At the r2SCAN level, Y3PS2 in C2/m (C2/m order) shows a volume of 22 Å³/atom.
According to PET-MAD-S 1.6 (machine-learned potential), NaLiHgTe₂ in I-4m2 has a volume of 29 Å³/atom.
At the PBEsol level, CaPdGa in P2₁/c shows a volume of 20 Å³/atom.
According to PET-OMat-S (machine-learned potential), In₂ZnN in Cmcm has a volume of 18 Å³/atom.
According to r2SCAN, Li₂Au₂SeS in C2/m has a volume of 23 Å³/atom.
According to rVV10, C6H4S4 in P-1 (at 1 GPa) has a volume of 13 Å³/atom. In the lab, C6H4S4 (P-1) at ambient pressure shows a volume of 14.46 Å³/atom (100 K, diffraction).
According to r2SCAN, rhombohedral Lu₆MoO₁₂ has a volume of 13 Å³/atom.
At the PET-OMat-S (machine-learned potential) level, MoCo₂Pt in I4/mmm (at p = 10 GPa) shows a volume of 13 Å³/atom.
According to r2SCAN, Rb₄ZrTiAs₄ in I222 has a volume of 36 Å³/atom.
According to HSE06, LiSeAsS in Cm has a volume of 20 Å³/atom.
According to PET-OMat-S (machine-learned potential), Hg₅Be₂Te₇ in R-3m has a volume of 27 Å³/atom.
According to PBEsol, GaAlSTeSe in P1 has a volume of 26 Å³/atom.
At the r2SCAN level, CrFePt6 in P4/mmm (+1.6% biaxial strain in the (110) plane) shows a volume of 15 Å³/atom.
At the PET-OMat-S (machine-learned potential) level, W2Ru5 in R-3m (+1.2% biaxial strain in the (0001) plane) shows a volume of 15 Å³/atom.
At the HSE06 level, RbBaTeF in P4/nmm shows a volume of 33 Å³/atom.
According to r²SCAN+D3(BJ), Mo₂ReS₄Se₂ in Cm has a volume of 19 Å³/atom.